Computed values

Q: What does optB88-vdW give for La2FeAlO6 in C2/m?
A: The maximum site-projected spin moment is 3.911 Bohr magnetons.

Task: estimate the DFT-HSE06 result for tetragonal Fe2Ca3O5Br2 in I4/mmm (lattice fixed to that of Ca3Fe2O5Cl2).
Answer: maximum site-projected spin moment 4.219 Bohr magnetons

Task: estimate the DFT-r2SCAN result for monoclinic Sn2Fe2Ag4Se7S in Pm (at 2 GPa).
Answer: maximum site-projected spin moment 3.350 Bohr magnetons

Q: What does TASK give for rhombohedral holmium oxyfluoride?
A: The maximum site-projected spin moment is 3.870 Bohr magnetons.

Q: What does DFT-HSE06 give for tetragonal barium manganese tungstate in I4/mmm (remark: not the ground state)?
A: The maximum site-projected spin moment is 4.540 Bohr magnetons.
Measurements on Ba2MnWO6 (cubic double perovskite, Fm-3m) find an ordered moment of 4.5 μB (for Mn, 2 K, neutron powder diffraction).

Task: estimate the PBEsol+SOC result for triclinic CuAs2O6 in P-1.
Answer: maximum site-projected spin moment 0.576 Bohr magnetons and max. abs. orbital moment on a single atom 0.042 Bohr magnetons

Q: What does r2SCAN+SOC give for Ba2UCrO6 in Fm-3m?
A: The maximum site-projected spin moment is 2.750 Bohr magnetons and the max. abs. orbital moment on a single atom is 0.444 Bohr magnetons.

Task: estimate the DFT-HSE06 result for rhombohedral NiCoO3 in R-3.
Answer: maximum site-projected spin moment 1.311 Bohr magnetons

Q: What does r2SCAN+rVV10 give for rhombohedral manganese orthotellurate in R-3?
A: The maximum site-projected spin moment is 4.534 Bohr magnetons and the median ħω of optical transitions is 8.288 eV.

Task: estimate the DFT-PBEsol result for trigonal MnPb2O3 in P-3m1 (lattice fixed to that of Ba2MnO3).
Answer: maximum site-projected spin moment 4.279 Bohr magnetons

Task: estimate the DFT-HSE06 result for AgFe2SbTe4 in Aem2 (+2.4% biaxial strain in the (001) plane, other dimensions held).
Answer: maximum site-projected spin moment 3.426 Bohr magnetons

Task: estimate the DFT-r2SCAN result for RbCrSe2 in R-3m (spins parallel).
Answer: maximum site-projected spin moment 2.960 Bohr magnetons

Q: What does N12 give for trigonal CoTaBaO6 in P312 (up-up-down magnetic order)?
A: The maximum site-projected spin moment is 1.079 Bohr magnetons and the energy referenced to the solution from a parallel initial spin alignment is 67.09 meV per Co atom.

Task: estimate the PBEsol+SOC result for CaFeOTe in P21/m (-2% biaxial strain in the (001) plane).
Answer: maximum site-projected spin moment 3.167 Bohr magnetons and max. abs. orbital moment on a single atom 0.086 Bohr magnetons

Q: What does DFT-PBEsol give for cubic Co2MnGe in Fm-3m (-3% biaxial strain parallel to (001))?
A: The maximum site-projected spin moment is 2.967 Bohr magnetons, the MAE (positive for easy axis) is 0.041 meV/atom, the uniaxial magnetocrystalline anisotropy constant K_u (positive for easy axis) is 0.594 MJ/m³, the orbital moment of the most magnetic element is 0.016 Bohr magnetons, the energy relative to the unstrained structure is 17.44 meV/atom and the mean in-plane normal stress in the tension-positive convention is -8.138 GPa.
As measured, unstrained Co2MnGe (L21, Fm-3m) has an ordered moment of 3.6 μB (for Mn).

Task: estimate the DFT-PBEsol result for beta-Mn2V2O7 in C2/m (remark: doubtful: it relaxed to a cell whose proportions differ from the given one's by over 8%).
Answer: maximum site-projected spin moment 3.871 Bohr magnetons
When Mn2V2O7 (alpha, triclinic, P-1) is measured, the ordered moment is 5.19 μB (single crystal, for Mn, 4 K, single-crystal neutron diffraction refinement).

Q: What does DFT-PBEsol give for monoclinic MnSr2O3 in C2/c (+2% biaxial strain parallel to (001)) (remark: not the ground state)?
A: The maximum site-projected spin moment is 4.117 Bohr magnetons, the energy relative to the unstrained structure is 4.872 meV/atom and the mean in-plane normal stress in the tension-positive convention is 2.647 GPa.

Q: What does vdW-DF-C09 give for tetragonal HfMnCu2S4 in I-42m ((010)-plane biaxial strain: +2%, cell clamped out of plane)?
A: The maximum site-projected spin moment is 4.333 Bohr magnetons.

Q: What does PBEsol+U give for a nanosheet of americium oxychloride?
A: The maximum site-projected spin moment is 6.117 Bohr magnetons.

Q: What does DFT-r2SCAN give for rhombohedral GaIrRuCr in R3m (uniaxial ε_[1-100] = +2%, ε_⊥ = 0)?
A: The maximum site-projected spin moment is 2.453 Bohr magnetons, the energy relative to the unstrained structure is 7.265 meV/atom and the uniaxial stress (tension positive) is 8.364 GPa.

Q: What does DFT (LDA) give for rhombohedral manganese(III) oxide in R-3 ((0001)-plane biaxial strain: -3%, cell clamped out of plane)?
A: The maximum site-projected spin moment is 4.891 Bohr magnetons.
When unstrained Mn2O3 (Pbca) is measured, the ordered moment is 3.1 μB (for Mn, 2 K, neutron powder diffraction).

Q: What does DFT-r2SCAN give for rhombohedral manganese hexafluorotitanate in R-3?
A: The maximum site-projected spin moment is 4.584 Bohr magnetons.

Q: What does rMS-RPBEl give for monoclinic CrAgTe2 in Cm (remark: not the ground state)?
A: The maximum site-projected spin moment is 3.147 Bohr magnetons.

Q: What does DFT-HSE06 give for Ca2MnBiO6 in C2/m?
A: The maximum site-projected spin moment is 3.167 Bohr magnetons.